First-principles data

| crystal | space group | system | functional | remark | result | experiment |
|---|---|---|---|---|---|---|
| Y3LaSe4 | Pm-3m, cubic | - | PET-OMAD-S (machine-learned potential) | - | Voigt–Reuss–Hill shear modulus 25.19 GPa; Hill Young's modulus E_H 68.57 GPa; maximum zone-centre vibrational frequency of the computational cell 224.1 cm⁻¹; mixing enthalpy with respect to Fm-3m LaSe and Fm-3m YSe 27.69 meV atom⁻¹; ν (Hill average) 0.361 | - |
| NbZrCN (11-20) surface | R3m, rhombohedral | 8.0 Å film | PBEsol | - | work function φ 3.3 eV | - |
| theta-tantalum nitride | P-6m2, hexagonal | - | AM05 | - | near-Fermi-level density of states (DOS, window half-width ≈ 0.2 eV) 0.035 states/eV per atom | - |
| M'-type yttrium tantalate (010) surface | - | 11.1 Å film | PBE0@PBE | - | EA 2.4 eV | - |
| PdPtSi2 (100) surface | Pmn21, orthorhombic | 7.2 Å film | PBE | - | surface energy σ 1.4 J m⁻² | - |
| lithium zinc phosphide | F-43m, cubic | - | HSE06@PBE | - | theoretical band gap E_g 2.0 eV | band gap 2.04 eV (optical measurement at room temperature) |
| Os | P63/mmc | - | PBEsol | - | unit-cell parameter a 2.727 Å; length of lattice vector c 4.316 Å | a = 2.735, c = 4.319 Å (hcp, 298 K) |
| Bi3Sb3Se4S2 | P3m1, trigonal | neutral antisite Sb on the Se sublattice (SbSe) (site 2 of 4), 36-atom cell | r2SCAN+D3(BJ) | - | average nearest-neighbor outward relaxation at the defect site 0.009 Å; largest displacement of a host atom 0.152 Å | - |
| mercury selenide | P3221, trigonal | - | HSE06@PBE | - | theoretical largest gap near E_F 1.774 eV; theoretical energy separation between the highest filled and lowest empty states 1.774 eV | HgSe (F-43m): band gap 0.0 eV (zero-gap material) |
| RuZrN2 (11-20) surface | R-3m, rhombohedral | 9.9 Å film | PBE | - | work function φ 4.0 eV | - |
| Mo2W2Nb | Cm, monoclinic | - | PBE | - | volume 16 Å3/atom | - |
| Hg2Sr3 | P4/mbm, tetragonal | - | PBE | - | unit-cell parameter a 9.112 Å; length of lattice vector c 4.492 Å | a = 8.883, c = 4.553 Å (crystal structure refinement) |
| Na2ZrMoO6 | R3 | - | PBE | - | maximum zone-centre vibrational frequency of the computational cell 859.5 cm⁻¹ | - |
| MoWS4 | C2/m | sheet, 1 layer | PBE+D3(BJ) | - | ionization potential (IP) 5.8 eV | - |
| AlIr3 | Pm-3m, cubic | neutral antisite Al on the Ir sublattice (AlIr), 32-atom cell | r2SCAN | - | average nearest-neighbor outward relaxation at the defect site 0.004 Å; largest displacement of a host atom 0.083 Å | - |
| InGa3PBi2Sb | Cm, monoclinic | - | PBEsol | - | near-Fermi-level density of states (DOS, window half-width ≈ 0.4 eV) 0.124 states/eV per atom | - |
| ε-indium monoselenide | - | - | HSE06@PBE | - | theoretical band gap E_g 0.9 eV | band gap 1.31 eV (4 K, near-band-edge photoluminescence peak) |
| Al6NbTa | C2/m, monoclinic | substitutional Hg impurity at the Al site (HgAl) (next to 8 Al, 2 Nb and 2 Ta), 1 in 36 | r2SCAN | - | near-Fermi-level density of states (DOS, window half-width ≈ 0.4 eV) 0.165 states/eV per atom | - |
| Zn2MgO3 (11-20) surface | P3m1, trigonal | 4.8 Å film | PBEsol | - | surface energy σ 1.2 J m⁻² | - |
| W3TeS5 | Cm, monoclinic | - | LDA | - | orientationally averaged effective hole mass (harmonic average) 0.747 mₑ | - |
| 1T-titanium diselenide | P-3m1, trigonal | 2D form, 3 layers | LDA | - | near-Fermi-level density of states (DOS, window half-width ≈ 0.2 eV) 0.301 states/eV per atom | - |
| MoSeTe | P-6m2, hexagonal | substitutional Al impurity at the Mo site (AlMo) (next to 6 Se), 1 in 8 | PET-OMAD-S (machine-learned potential) | doubtful: it includes the strain energy of another functional's geometry | energy of substitution 1.7 eV | - |
| Cu4NaS2O2 | P3m1, trigonal | - | SCAN | - | theoretical band gap E_g 0.0 eV | - |
| aluminum arsenide | Cmc21, orthorhombic | under -1% of biaxial strain in the (10-10) plane | mBJ | - | theoretical largest gap near E_F 2.244 eV; theoretical energy separation between the highest filled and lowest empty states 2.244 eV | unstrained AlAs (F-43m): band gap 2.2 eV (298 K) |